First-principles data

hexagonal close-packed elemental ruthenium, at p = 3 GPa
functional: DFT (PBEsol)
remark: without LO-TO splitting
top optical phonon: 272 cm⁻¹

rutile ZnF2 (P42/mnm), +2% biaxial strain in the (001) plane
functional: DFT (PBEsol)
remark: without LO-TO splitting
top optical phonon: 486 cm⁻¹
lab value: unstrained ZnF2 (rutile, P42/mnm): highest zone-centre phonon 522 cm⁻¹ (single crystal, B2g mode)

rutile-type iridium(IV) oxide, at p = 3 GPa
functional: DFT (PBEsol)
remark: without LO-TO splitting
top optical phonon: 773 cm⁻¹
lab value: IrO2 (rutile, P42/mnm) at ambient pressure: highest zone-centre phonon 752 cm⁻¹ (Raman scattering)

TiSi2C3 (P3m1), +1.5% biaxial strain in the (0001) plane
functional: DFT (PBEsol)
remark: without LO-TO splitting
top optical phonon: 803 cm⁻¹

rutile GeO2 (P42/mnm), at 12 GPa
functional: PET-OMAD-S (machine-learned potential)
remark: without LO-TO splitting
top optical phonon: 869 cm⁻¹
lab value: GeO2 (rutile-type, P42/mnm) at ambient pressure: highest zone-centre phonon 873 cm⁻¹ (300 K, micro-Raman spectroscopy)

WTaNb2C4 (P4/mmm)
functional: DFT (r2SCAN)
remark: without LO-TO splitting
top optical phonon: 605 cm⁻¹

hcp metallic silver
functional: SCC-DFTB (tight binding)
remark: without LO-TO splitting
top optical phonon: 106 cm⁻¹

B2 AuZn (Pm-3m), at 10 GPa
functional: DFT (PBEsol)
remark: without LO-TO splitting
top optical phonon: 171 cm⁻¹

AlBP2 (P-4m2)
functional: DFT (PBEsol)
remark: without LO-TO splitting
top optical phonon: 666 cm⁻¹

MgZn2Te3 (I-4m2)
functional: DFT (PBEsol)
remark: without LO-TO splitting
top optical phonon: 285 cm⁻¹

rocksalt sodium fluoride
functional: DFT (PBEsol)
remark: doubtful; without LO-TO splitting
top optical phonon: 243 cm⁻¹
lab value: highest zone-centre phonon 250.5 cm⁻¹

HfVB2 (P4/mmm)
functional: DFT (PBEsol)
remark: without LO-TO splitting
top optical phonon: 730 cm⁻¹